{"formula": "Ba3Fe3TaSi2O14", "sg": "P321", "xc": "r2SCAN meta-GGA", "mean atomic volume [Å^3/atom]": 14.5}
{"formula": "Fe₄TaHf₃", "sg": "No. 123", "xc": "OFR2", "maximum local magnetic moment [μB]": 0.96, "magnetisation μ0M [T]": 0.00, "Fermi-level spin polarization magnitude [%]": 0.00}
{"formula": "Y2Se", "sg": "Cmcm", "xc": "r2SCAN meta-GGA", "current spin polarisation (positive for majority spin) [%]": 0.00, "smallest principal value of the plasma frequency tensor [eV]": 2.27, "free-carrier plasma frequency along the direction where it is highest [eV]": 2.79, "resistivity–MFP product [10⁻¹⁶ Ω m²]": 25.3, "ρλ figure of merit along the optimum axis [10⁻¹⁶ Ω m²]": 22.0, "worst-axis ρλ product [10⁻¹⁶ Ω m²]": 32.9}
{"formula": "K2C2O4", "sg": "Pbam", "xc": "r2SCAN meta-GGA", "net magnetization [Bohr magnetons per atom]": 0.00}
{"formula": "InKTe₂", "sg": "No. 140", "case": "gap: G0W0", "xc": "MPB, on r²SCAN+rVV10 with the gap of G₀W₀@r²SCAN", "minimum wavelength for anomalous GVD in a waveguide [nm]": 779}
{"formula": "Y2MnFeO6", "sg": "P21/c", "xc": "r2SCAN meta-GGA", "shear modulus μ [GPa]": 78, "Young's modulus [GPa]": 204}
{"formula": "Cr₅Sr₅O₁₄", "sg": "No. 166", "xc": "r2SCAN meta-GGA", "net magnetization [Bohr magnetons per atom]": 0.00}
{"formula": "Sc₄AsTe₃", "sg": "No. 194", "xc": "r2SCAN meta-GGA", "net magnetization [Bohr magnetons per atom]": 0.00}
{"formula": "Al₂CaSi₂", "sg": "No. 164", "xc": "r2SCAN meta-GGA", "mean atomic volume [Å^3/atom]": 21.0, "experiment": "volume 21.11 Å³/atom (diffraction)"}
{"formula": "TiNiLiO₄", "sg": "No. 15", "xc": "r²SCAN+U", "heat of formation [eV per atom]": -2.25}
{"formula": "ZnBaF₄", "sg": "No. 36", "xc": "r²SCAN+rVV10", "shear modulus μ [GPa]": 29, "Young's modulus [GPa]": 75}
{"formula": "Hf₂Te₃", "sg": "No. 194", "xc": "r²SCAN+rVV10", "current spin polarisation (positive for majority spin) [%]": 0.00, "root-mean-square band velocity at EF [10⁵ m/s]": 3.69, "smallest principal value of the plasma frequency tensor [eV]": 0.18, "resistivity–MFP product [10⁻¹⁶ Ω m²]": 80.8, "ρλ figure of merit along the optimum axis [10⁻¹⁶ Ω m²]": 54.1, "ωp (E ∥ a) [eV]": 1.92}
{"formula": "BiAu₃Sr₂", "sg": "No. 11", "xc": "DFT (PBEsol)", "net magnetization [Bohr magnetons per atom]": 0.00}
{"formula": "Ge3Te4", "sg": "R-3m", "xc": "r2SCAN meta-GGA", "electrical resistivity of a square nanowire 8 nm wide at 300 K (r2SCAN) [μΩ-cm]": 70.6}
{"formula": "pyrochlore V₂Er₂O₇", "case": "(331)-oriented surface", "xc": "r2SCAN meta-GGA", "surface energy σ [J m⁻²]": 1.12}
{"formula": "Ca₂P₆O₁₇", "sg": "No. 4", "xc": "HSE06 hybrid DFT", "calculated VBM–CBM gap [eV]": 7.63}